Calculated properties

Calculations on CrB-type SrSi (space group Cmcm) (no spin) with r2SCAN meta-GGA yield an energy of formation of -0.5 eV/atom. When SrSi (Cmcm) is measured, the formation enthalpy is -103.4 kJ/mol, or -0.5358 eV/atom (powder, 298 K, Knudsen effusion mass spectrometry and weight loss).
With r2SCAN meta-GGA, we obtain for AlMo4N8 (space group P-3) (no spin) an energy of formation of -0.5 eV/atom.
With r²SCAN+rVV10, we obtain for Ge5OSe4 (space group P-3) an energy of formation of -0.4 eV/atom.
With r2SCAN meta-GGA, we obtain for the Hf-Ta-W compound HfTa2W4 (space group R-3m) an energy of formation of 0.0 eV/atom.
Calculations on CdZn2Be2Te5 (cadmium zinc beryllium telluride) (space group I-42d) with r²SCAN+rVV10 yield an energy of formation of -0.5 eV/atom.
With r²SCAN+U, we obtain for FeMoF6 (iron molybdenum fluoride) (space group Pmn21) an energy of formation of -2.7 eV/atom.
Calculations on Sc3In2N5 (scandium indium nitride) (space group Pnma) with r2SCAN meta-GGA yield an energy of formation of -1.2 eV/atom.
With r²SCAN+U, we obtain for AlRuVO5 (space group P21/c) an energy of formation of -2.3 eV/atom.
With r²SCAN+U, we obtain for TiGeO2 (space group P2/m) an energy of formation of -2.4 eV/atom.
Calculations on Fe3IrO6 (iron iridium oxide) (space group Ia-3) with r²SCAN+U yield an energy of formation of -1.4 eV/atom.
Calculations on VO2 (space group C2/c) with r²SCAN+U yield an energy of formation of -2.4 eV/atom. Experiment gives VO2 (alpha, monoclinic, P21/c) a formation enthalpy of -717.6 kJ/mol (298 K).
With r2SCAN meta-GGA, we obtain for BaAcGe3 (barium actinium germanide) (space group I-42d) an energy of formation of -0.7 eV/atom.
Calculations on Hf2S5 (space group Pbcn) with r²SCAN+rVV10 yield an energy of formation of -1.4 eV/atom.
With r²SCAN+rVV10, we obtain for MnCu4C2S2 (space group P1) an energy of formation of -0.3 eV/atom.
Calculations on LiMgIrH6 (lithium magnesium iridium hydride) (space group P-31c) with r2SCAN meta-GGA yield an energy of formation of -0.4 eV/atom.
With r²SCAN+rVV10, we obtain for LaNbSe4 (space group C2/c) an energy of formation of -1.4 eV/atom.
With r2SCAN meta-GGA, we obtain for Ir6Ge (iridium germanide) (space group Pmc21) an energy of formation of 0.0 eV/atom.
Calculations on PtGe3 (space group R-3m) with r2SCAN meta-GGA yield an energy of formation of -0.2 eV/atom.
Calculations on GaNb3N6 (gallium niobium nitride) (space group Pnma) with r2SCAN meta-GGA yield an energy of formation of -0.8 eV/atom.
With DFT (PBEsol), we obtain for CrBe4H4 (chromium beryllium hydride) (space group I4/mmm) an energy of formation of 0.1 eV/atom.
Calculations on CaIr2O5 (calcium iridium oxide) (space group P-1) with r2SCAN meta-GGA yield an energy of formation of -1.4 eV/atom.
Calculations on Bi4As2S3 (space group P-3m1) with r²SCAN+rVV10 yield an energy of formation of -0.2 eV/atom.
Calculations on LiV3Te4 (lithium vanadium telluride) (space group P63/mmc) with r²SCAN+rVV10 yield an energy of formation of -0.7 eV/atom.
With r2SCAN meta-GGA, we obtain for InThMo2N5 (indium thorium molybdenum nitride) (space group P3) an energy of formation of -0.7 eV/atom.
Calculations on Zn3GaN3 (zinc gallium nitride) (space group P21/c) with r2SCAN meta-GGA yield an energy of formation of -0.2 eV/atom.
With r²SCAN+rVV10, we obtain for AuGeSe3 (space group P4/nmm) an energy of formation of 0.0 eV/atom.
Calculations on InSn3Sb (space group Imma) with r²SCAN+rVV10 yield an energy of formation of 0.0 eV/atom.
With r²SCAN+rVV10, we obtain for MoAu5P4 (molybdenum gold phosphide) (space group P4/mmm) an energy of formation of 0.0 eV/atom.
Calculations on FeIn2Se3S (space group R-3m) with r²SCAN+rVV10 yield an energy of formation of -0.6 eV/atom.
With r2SCAN meta-GGA, we obtain for SrGePN3 (space group P21) an energy of formation of -0.7 eV/atom.
Calculations on BeSn2N2 (space group P21) with r²SCAN+rVV10 yield an energy of formation of -0.2 eV/atom.
With r²SCAN+rVV10, we obtain for Bi2TaO5 (bismuth tantalum oxide) (space group Immm) an energy of formation of -1.8 eV/atom.